Computed values

BaCr2O8Sr2 in C2 was studied in r2SCAN+U, where its mean Bader basin volume (Ba) equals 22.6 Å³, its mean Bader basin volume (Sr) equals 16.4 Å³, its mean Bader basin volume (Cr) equals 7.4 Å³ and its mean Bader basin volume (O) equals 14.5 Å³.
GePt12Zn3 in P4/mmm was studied in DFT (r2SCAN), where its resistivity times mean free path along worst axis equals 14.3 ×10⁻¹⁶ Ω m².
Within r2SCAN+U, BaFe2O14P4 in P-1 is found to have a largest spin moment within a sphere of 4.06 μB.
thortveitite-type copper diarsenate was studied in DFT (r2SCAN), where its nearest neighbours (As–O) equals 1.70 Å and its nearest neighbours (Cu–O) equals 1.95 Å.
Within DFT (r2SCAN), B2C2Ca in P4/mbm is found to have an interband ε2 (0.5 eV) of 0.00, an interband ε2 (0.75 eV) of 0.04, an interband ε2 (1 eV) of 0.68, an interband ε2 (1.25 eV) of 12, an interband ε2 (1.5 eV) of 14 and an interband ε2 (2 eV) of 5.9.
Within r2SCAN+U, nickel manganite in P1 is found to have a mean electron effective mass of 1.70 electron masses.
Ga2InSn in Pmmn was studied in DFT (r2SCAN), where its interband ε2 (3 eV) equals 6.0 and its interband ε2 (5 eV) equals 2.3.
Within DFT (r2SCAN), Co4Si in I4/m is found to have a width of hyperbolic range of 0.00 eV and a mean interband ε2 from 800 to 2500 nm of 34.
K2O12PbTe3 in R-3m was studied in DFT (r2SCAN), where its hole mass (in the ab plane) equals 9.1 m_e and its hole mass (along c) equals 2.8 m_e.
Au2Pd2Sn4Sr3 in Immm was studied in DFT (r2SCAN), where its plasma frequency equals 3.69 eV, its rms Fermi velocity equals 5.19 ×10⁵ m/s, its resistivity times mean free path equals 20.1 ×10⁻¹⁶ Ω m², its lowest plasma frequency equals 2.34 eV, its highest plasma frequency equals 4.26 eV and its resistivity times mean free path along best axis equals 15.9 ×10⁻¹⁶ Ω m².
Within r2SCAN+U, FeMg7O16Si4 in P-1 is found to have a bulk modulus of 133 GPa.
F8RaSc2 in C2 was studied in DFT (r2SCAN), where its mean electron effective mass equals 12.00 electron masses.
Within DFT (r2SCAN), MgNi3 in R-3m is found to have a bulk modulus of 146 GPa.
As2SbZr5 in I4/mcm was studied in DFT (r2SCAN), where its shear modulus equals 79.7 GPa, its Young's modulus equals 199 GPa, its Poisson ratio equals 0.25, its density equals 7.40 g/cm³, its hydrostatic bulk modulus equals 132 GPa and its universal anisotropy index equals 0.02.
C20H28N8Na2NiO6 in P-1 was studied in r2SCAN+rVV10, where its mean electron effective mass equals 44.00 electron masses.
La6IrZn5 in Cmmm was studied in DFT (r2SCAN), where its interband ε2 (0.5 eV) equals 72, its interband ε2 (0.75 eV) equals 46, its interband ε2 (1 eV) equals 33, its interband ε2 (1.25 eV) equals 28, its interband ε2 (1.5 eV) equals 23 and its interband ε2 (2 eV) equals 23.
Ba5S6Y in C2/m was studied in r2SCAN+rVV10, where its permittivity at 633 nm (ε1) equals 3.4 and its permittivity at 633 nm (ε2) equals 0.14.
Within DFT (r2SCAN), Al7Au3Gd in R-3c is found to have a states at the Fermi level of 0.18 per eV per atom.
Within DFT (r2SCAN), NaAgSe in P4/nmm is found to have a calculated least direct gap of 0.55 eV.
Bi3Sc10Sn3 in P-62m was studied in DFT (r2SCAN), where its resistivity times mean free path along worst axis equals 68.1 ×10⁻¹⁶ Ω m² and its spin polarisation of current equals 54 %.
Within DFT (r2SCAN), Ga2In5Sn in P-1 is found to have a mean Bader charge (In) of 0.11 e, a mean Bader charge (Ga) of -0.21 e and a mean Bader charge (Sn) of -0.13 e.
Within r2SCAN+U, F8Mn2Si in C2/m is found to have a bulk over shear modulus of 3.18, a longitudinal sound speed of 5.76 km/s, a transverse sound speed of 2.71 km/s, a mean sound speed of 3.05 km/s, a Debye temperature of 408 K and a minimum lattice thermal conductivity of 1.3 W/(m K).
Within DFT (r2SCAN), CuNi7 in Fm-3m is found to have a plasma frequency of 6.57 eV, a rms Fermi velocity of 3.98 ×10⁵ m/s, a resistivity times mean free path of 5.80 ×10⁻¹⁶ Ω m² and a spin polarisation of current of 39 %.
Within r2SCAN+rVV10, C4H10N8NiS2 in C2/c is found to have a volume of 9 Å³ per atom. Experiment gives C4H10N8NiS2 (C2/c) a volume of 9.91 Å³/atom (295 K, diffraction).